platinum monoboride, thin film exposing the (100) face, ≈8 Å thick, Pt → Pd substitution at the outermost Pt sites
functional: HSE12
calculated bandgap: 0.00 eV

In3Ga3PSb5 (Pmm2), neutral P-on-Sb antisite (site 1 of 3), 24-atom cell
functional: r2SCAN+SOC
electronic DOS in a window of about ±0.4 eV centered on the Fermi energy: 0.046 states/eV per atom

Ag2AuPt (Pmm2, #25), neutral Ag monovacancy (next to 6 Ag, 2 Au and 4 Pt), calculated in a cell of 32 atoms
functional: GGA-PBEsol
electronic DOS in a window of about ±0.4 eV centered on the Fermi energy: 0.418 states/eV per atom

Mg3Pd4Zr (P4/mmm, #123), neutral Mg monovacancy (14-fold site), 32-atom cell, chemical potentials of the pure elements
functional: r²SCAN
ΔEf: 2.19 eV

Co2NbRu4Ta (P4/mmm, #123), neutral antisite Nb on the Ta sublattice, 32-atom cell, chemical potentials of the pure elements
functional: r2SCAN+SOC
remark: doubtful: it includes the strain energy of another functional's geometry
ΔEf: 0.23 eV

InS (Pnnm), Ti substituting for In, 6.25% Ti
functional: r²SCAN
lattice parameter a: 4.030 angstrom
b-axis lattice constant: 11.32 angstrom
c-axis lattice parameter: 3.996 angstrom
doped-site bond distance d_avg, averaged over the 4 nearest neighbours: 2.436 angstrom
change in cell volume per atom: -8.303 %

Rh3Ta2 (Fdd2, #43), neutral O at an interstitial site, 30-atom cell, Rh-rich growth conditions
functional: HSE06
remark: doubtful: it includes the strain energy of another functional's geometry
ΔEf: -1.48 eV

GaInSe3 (Cc, #9), (010) slab, 6.0 Å thick
functional: r²SCAN
electron affinity (EA): 4.24 eV

wolframite-type ScNbO4 (P2/c), K substituting for Sc, 1 in 8
functional: GGA-PBEsol
energy of substitution: 9.81 eV

orthorhombic antimony selenide
functional: rev-vdW-DF2
volume per atom: 27.4 Å3/atom
measured: volume 27.09 Å³/atom (diffraction)

Ag6Cu (R-3m), neutral Ag vacancy (site 3 of 3), 28-atom cell, Ag-rich
functional: GGA-PBEsol
ΔEf: 0.91 eV

Co4Ge4NbW3 (Pm, #6)
functional: r²SCAN
electronic DOS in a window of about ±0.4 eV centered on the Fermi energy: 0.636 states/eV per atom

RhCoCu2Al6 (P3m1), Hg substituting for Al (next to 6 Al, 1 Co, 1 Cu and 3 Rh), 1 in 18
functional: optPBE-vdW
remark: doubtful: it includes the strain energy of another functional's geometry
energy of substitution: 2.04 eV

palmierite-type Ba3Nb2O8 (R-3m), H substituting for O (2-fold site), 1 in 16
functional: HSE06
calculated widest gap in the density of states around EF: 4.497 eV
calculated E_LUMO − E_HOMO: 0.288 eV
net μ_spin per cell: 1 μB
maximum spin magnetic moment on a single atom: 0.458 μB

ZrPdAg (P63/mmc), (11-20) surface, 9.4 Å film
functional: r²SCAN
work function: 4.04 eV

HfMn2Ta (P4/mmm, #123), (110) slab, 4.3 Å thick
functional: BEEF-vdW
remark: doubtful: it includes the strain energy of another functional's geometry
surface formation energy: 2.43 J/m2

Mn2P2Zr (I4/mmm, #139), (100) slab, 3.8 Å thick
functional: PBEsol+SOC
work function: 4.68 eV

AgPt (P-3m1, #164), (10-10) slab, 9.6 Å thick
functional: LDA
remark: doubtful: the cells may differ in a second way, such as a distortion that only some of them made, so their differences needn't come from the stated change
electronic DOS in a window of about ±0.2 eV centered on the Fermi energy: 0.762 states/eV per atom

S5Se5Sn4Ti, P dopant on a S site (site 1 of 5) in a sheet, site fraction 1/10
functional: LDA
calculated E_LUMO − E_HOMO: 0.000 eV

Sr2Rh4BiSb3 (C222), neutral Sb vacancy (5-fold site), 30-atom cell, from the pure elements
functional: MACE-MPA-0 (machine-learned potential)
ΔEf: 3.21 eV

ditantalum silicide (I4/mcm, #140), Re dopant on a Si site, site fraction 1/8
functional: r²SCAN
lattice parameter a: 6.213 angstrom
c-axis lattice parameter: 5.066 angstrom
doped-site bond distance d_avg, averaged over the 10 nearest neighbours: 2.635 angstrom
change in cell volume per atom: 1.777 %

Pd5Zn4Al (P4/mmm), (110) surface, 8.6 Å film
functional: HISS
remark: doubtful
electronic DOS in a window of about ±0.2 eV centered on the Fermi energy: 0.238 states/eV per atom

plutonium oxybromide (P4/nmm, #129)
functional: PBEsol+SOC
remark: doubtful
electronic DOS in a window of about ±0.2 eV centered on the Fermi energy: 1.787 states/eV per atom

Mg2Mo3O8 (P63mc, #186), Ag dopant on a Mg site (6-fold site), site fraction 1/4
functional: AM05
remark: doubtful: it includes the strain energy of another functional's geometry
energy of substitution: 5.40 eV